formula & symmetry & case & measured & method & remark & result \\
\hline
orthorhombic SnSr$_2$O$_4$(110) surface & Cmce, no. 64 & film thickness 5.2 Å & bulk SnSr2O4 (Cmce): optical gap = 4.6 eV (roughly, at an unstated temperature, by optical absorption) & r²SCAN & - & theoretical band gap E$_g$ 2.68 eV \\
monoclinic Nb$_2$ZrMgO$_8$ & C2, no. 5 & Mg$_{\mathrm{Nb}}^{×}$ (site 1 of 2), supercell size: 24 atoms, reference: pure elements & - & HSE06 & doubtful: it includes the strain energy of another functional's geometry & formation energy 8.74 eV \\
tetragonal CuAg$_3$La$_4$(110) surface & P4/mmm, no. 123 & film thickness 5.2 Å & - & PBEsol & - & vacuum work function 2.77 eV \\
monoclinic Y$_3$LaS$_6$(010) surface & P2$_1$/m, no. 11 & film thickness 4.0 Å & - & HSE06 & - & electron affinity (EA) 3.13 eV \\
orthorhombic VZr$_2$CN$_2$(010) surface & Imm2, no. 44 & film thickness 9.0 Å & - & PBEsol & - & theoretical band gap E$_g$ 0.00 eV \\
Co5GeSi4 & P4/m & (110) surface, 9.1 Å film & - & HSE06 & - & vacuum work function 4.32 eV \\
trigonal Ga$_4$InBP$_6$ & P3m1, no. 156 & Ga$_{\mathrm{In}}^{×}$, supercell size: 48 atoms, reference: pure elements & - & MACE-MPA-0 (machine-learned potential) & - & formation energy -0.81 eV \\
monoclinic TaZrHfTe$_6$ & Cm, no. 8 & - & - & rVV10 & - & electronic density of states near the Fermi level (within about 0.4 eV) 0.495 states/eV per atom \\
tetragonal Cu$_2$AuGeTe$_4$ & I$\bar{4}$2m, no. 121 & Ge$_{\mathrm{i}}^{×}$, supercell of 32 atoms & - & r²SCAN & - & electronic density of states near the Fermi level (within about 0.4 eV) 0.291 states/eV per atom \\
monoclinic ordered Sn$_{0.25}$Ge$_{0.75}$ & C2/m, no. 12 & V$_{\mathrm{Ge}}^{×}$ (site 3 of 6), Sn-rich limit, 32-atom supercell & - & optB88-vdW & doubtful: it includes the strain energy of another functional's geometry & formation energy 1.44 eV \\
monoclinic SnBi$_4$SiO$_{10}$ & Cm, no. 8 & - & - & HSE06 & - & volume 15.3 Å3/atom \\
Zr2Fe8Si3Ge & Amm2 & - & - & r²SCAN & doubtful & volume 13.6 Å3/atom \\
wolframite-type WMgO$_4$ & - & Cu$_{\mathrm{Mg}}$, 1 of 4 replaced & - & PBEsol & - & substitution energy E$_{sub}$ 5.40 eV \\
monoclinic AlSc$_4$YN$_6$ & Cm, no. 8 & - & - & MS0 & - & theoretical maximum gap around the Fermi energy 0.759 eV; theoretical ε(lowest unoccupied) − ε(highest occupied) 0.759 eV \\
cubic NbO & Pm$\bar{3}$m, no. 221 & Gd$_{\mathrm{Nb}}$, 1 of 12 replaced & - & PET-OMat-S (machine-learned potential) & - & substitution energy E$_{sub}$ -0.34 eV \\
rhombohedral Ga$_2$CaAs$_2$O$_7$ & R32, no. 155 & N$_{\mathrm{O}}$ (2-fold site), 1 of 21 replaced & - & HSE06 & - & theoretical maximum gap around the Fermi energy 2.468 eV; theoretical ε(lowest unoccupied) − ε(highest occupied) 2.468 eV; total spin moment per cell 1 μ_B; largest local magnetic moment (spin contribution) 0.684 μ_B \\
Zr2Fe3Rh & P63/mmc & - & - & PBEsol+DMFT & - & highest long-lived on-site d-electron moment in the paramagnetic (PM) phase 0.766 μ_B; maximum instantaneous local moment of a d shell 1.977 μ_B \\
hexagonal PtS$_2$ & P6$_3$mc, no. 186 & - & - & sX-LDA & - & theoretical minimum direct energy gap 1.429 eV; median energy of optical transitions 3.292 eV \\
monoclinic Al$_4$Ni$_2$NbTa(010) surface & Cm, no. 8 & film thickness 3.8 Å & - & BEEF-vdW & - & electronic density of states near the Fermi level (within about 0.2 eV) 0.802 states/eV per atom \\
NbRhSb & F-43m & - & - & MACE-MPA-0 (machine-learned potential) & - & volume 20.2 Å3/atom \\
orthorhombic LaI$_3$ & Cmcm, no. 63 & 2D form, 3 ML & - & TASK & - & ionization potential (IP) 6.31 eV \\
Y2ScRh3 & P4/mmm & - & - & PBEsol & doubtful & electronic density of states near the Fermi level (within about 0.2 eV) 0.388 states/eV per atom \\
orthorhombic Cd$_2$MgS$_3$(100) surface & Cmc2$_1$, no. 36 & film thickness 6.1 Å & - & r²SCAN & - & γ$_{surf}$ 0.49 J m⁻² \\
tetragonal Zn$_2$AuMg(100) surface & I$\bar{4}$m2, no. 119 & film thickness 10.1 Å & - & AM05 & - & γ$_{surf}$ 1.34 J m⁻² \\
orthorhombic Ir$_3$Ru$_3$Zr$_2$HfSc$_3$ & Imm2, no. 44 & - & - & PET-OMat-S (machine-learned potential) & - & volume 17.1 Å3/atom \\
L21 Ru$_2$TiGe & - & - & - & WC & doubtful & electronic density of states near the Fermi level (within about 0.2 eV) 0.050 states/eV per atom \\
Y2Al3Si2 & C2/m & - & - & LDA & - & electronic density of states near the Fermi level (within about 0.2 eV) 0.298 states/eV per atom \\
rhombohedral W$_2$Nb$_2$O$_{11}$ & R$\bar{3}$m, no. 166 & 2D form, 1L & - & EV93 & - & theoretical band gap E$_g$ 2.62 eV \\
monoclinic Zn$_2$Au$_5$(001) surface & C2/c, no. 15 & film thickness 11.0 Å & - & HSE12 & - & electronic density of states near the Fermi level (within about 0.2 eV) 0.227 states/eV per atom \\
rhombohedral SnGe$_4$Si$_9$ & R3m, no. 160 & V$_{\mathrm{Ge}}^{×}$ (next to 1 Ge and 3 Si), supercell size: 42 atoms, reference: pure elements & - & HSE06 & doubtful: it includes the strain energy of another functional's geometry & formation energy 3.10 eV \\
CrB-type MnB & - & Fe$_{\mathrm{Mn}}$, 1 of 12 replaced & - & r²SCAN & - & electronic density of states near the Fermi level (within about 0.4 eV) 0.352 states/eV per atom; spin polarization near the Fermi level 7.52 %; total spin moment per cell 25.45 μ_B; largest local magnetic moment (spin contribution) 2.347 μ_B \\
tetragonal Cu$_2$BeBr$_4$(100) surface & I$\bar{4}$2m, no. 121 & film thickness 14.0 Å & - & PBEsol & - & ionization potential (IP) 5.65 eV \\